At the r²SCAN level, Al2ZnGeN4 (Pmn2_1) shows a computed min. direct gap of 3.54 eV.
At the HSE06+D3 level, DySbTe3 (R3m) (remark: 4f levels left out) shows a computed min. direct gap of 0.93 eV.
At the r²SCAN level, SnCaGeO5 (P-1) shows a computed min. direct gap of 3.43 eV.
According to HSE06, Bi3InS6 (P21/m) has a computed min. direct gap of 1.78 eV.
At the HSEsol level, ordered In0.25Al0.75Sb (P-43m) shows a computed min. direct gap of 1.47 eV, a computed band gap with SOC of 1.23 eV, a density ρ of 4.73 g/cm3 and a formation energy with respect to competing phases of 6 meV per atom.
According to r²SCANh, Zn2SiS4 (I-42m) has a computed min. direct gap of 4.40 eV, a density ρ of 3.29 g/cm3 and a formation energy with respect to competing phases of 6 meV per atom.
According to r²SCAN+U, MgVO3 (P-1) has a computed min. direct gap of 1.58 eV.
According to HSE06, SiAs4Se8 (C222) has a computed min. direct gap of 2.35 eV.
Experimentally, NbLiO3 (R3c) has a smallest direct gap of 4.0 eV (single crystal, 298 K, direct transition) and an optical gap of 3.78 eV. At the HSE06 level, ferroelectric NbLiO3 (R3c) shows a computed min. direct gap of 5.10 eV and a computed band gap with SOC of 4.99 eV.
According to HSE06, RbScS2O8 (P-3m1) has a computed min. direct gap of 6.24 eV.
At the HSE06 level, Al2Ge2O7 (C2/c) shows a computed min. direct gap of 5.61 eV, a density ρ of 4.07 g/cm3 and a formation energy with respect to competing phases of 12 meV per atom.
According to r²SCAN, CsTh2(PO4)3 (C2/c) has a computed min. direct gap of 5.25 eV.
At the HSE06 level, MgWF6 (R-3) shows a computed min. direct gap of 2.18 eV.
According to HSE06, WLaO4Cl (Pnma) has a computed min. direct gap of 4.73 eV.
According to r²SCANh, Hg2CuBS4 (I-4) has a computed min. direct gap of 1.11 eV, a computed band gap with SOC of 1.10 eV, a density ρ of 6.55 g/cm3 and a formation energy with respect to competing phases of 35 meV per atom.
According to HSE06, SnZnCu2Te2Se2 (P1) has a computed min. direct gap of 0.72 eV.
At the HSE06 level, ordered Hg0.25Zn0.75Te (Pmn2_1) shows a computed min. direct gap of 1.57 eV and a computed band gap with SOC of 1.28 eV.
According to HSE06, Cs2Ag2TiS4 (P42/mcm) has a computed min. direct gap of 2.88 eV.
At the HSE06 level, Ba5Sb3O (I4/mcm) shows a computed min. direct gap of 0.57 eV.
At the HSE06 level, SnGa2Te (I-42d) shows a computed min. direct gap of 0.60 eV.
According to HSE06, Ba11C2N10 (P4_2/mnm) has a computed min. direct gap of 1.59 eV.
Experimentally, CdP2 (P43212) has a band gap of 2.02 eV (single crystal, 293 K). At the HSE06 level, CdP2 (Pna2_1) shows a computed min. direct gap of 2.43 eV.
According to HSE06, Sn2Pd2NbSc (R3m) has a computed min. direct gap of 1.44 eV.
According to HSE06, AuAsSe (Pca21) has a computed min. direct gap of 1.09 eV.
According to HSE06, InMg2AgS4 (Pmn2_1) has a computed min. direct gap of 2.90 eV, a density ρ of 3.49 g/cm3 and a formation energy with respect to competing phases of 7 meV per atom.
At the HSE06 level, PbTlPS4 (Pnma) shows a computed min. direct gap of 2.75 eV.
At the HSE06+D3 level, SnAg2SeS2 (Cmc2_1) shows a computed min. direct gap of 1.15 eV, a computed band gap with SOC of 1.14 eV, a density ρ of 5.38 g/cm3 and a formation energy with respect to competing phases of 53 meV per atom.
At the HSE06 level, CaGeTe2 (Pm) shows a computed min. direct gap of 1.39 eV.
At the HSE06 level, Zn2CdMgSe4 (I-42m) shows a computed min. direct gap of 2.38 eV.
According to HSE06+D3, LaI2Br (Cmcm) has a computed min. direct gap of 3.23 eV, a density ρ of 5.62 g/cm3 and a formation energy with respect to competing phases of 9 meV per atom.
At the r²SCANh level, anti-Ruddlesden–Popper Ca4As2O shows a computed min. direct gap of 2.33 eV, a computed band gap with SOC of 2.01 eV, a density ρ of 3.42 g/cm3 and a formation energy with respect to competing phases of -53 meV per atom.
At the r²SCAN level, LaNa3O3 (Pm-3m) shows a computed min. direct gap of 1.34 eV.